Compound, Symmetry, Case, experiment, Theory, Volume [Å^3/atom]
CO2, "P42/mnm, #136", under an applied pressure of 9 GPa, "CO2 (Pa-3) at ambient pressure: volume 14.82 Å³/atom (150 K, diffraction)", r2SCAN meta-GGA, 7.8
SnGeTe2, "Pmn21, #31", -, -, rVV10, 32.0
Sn3PtS6Se2, Cm, at 3 GPa, -, r2SCAN+D3(BJ), 21.0
Si4GeSn3, "Cm, #8", (001) in-plane biaxial strain of -1.2%, -, r2SCAN meta-GGA, 25.3
Sn5Ge11, Pmm2, -1.5% biaxial strain in the (010) plane, -, GFN1-xTB (tight binding), 26.2
Al2BiScO6, "I-42m, #121", under an applied pressure of 2.5 GPa, -, SevenNet-0 (machine-learned potential), 10.1
Al3In2PSb4, "R3m, #160", -, -, PET-OMat-S (machine-learned potential), 30.6
InAl3As4, "P-43m, #215", -, -, GFN1-xTB (tight binding), 22.6
Pd4HfCaP4, "C2/m, #12", -, -, r2SCAN meta-GGA, 16.8
Cd2SeTe, C222, C222 order, -, r2SCAN meta-GGA, 31.9
In2PAs, "I-42d, #122", (100) in-plane biaxial strain of +2.4%, -, GGA-PBEsol, 27.3
Yb2SO, "P4/mmm, #123", (001) in-plane biaxial strain of +2%, -, r2SCAN meta-GGA, 18.4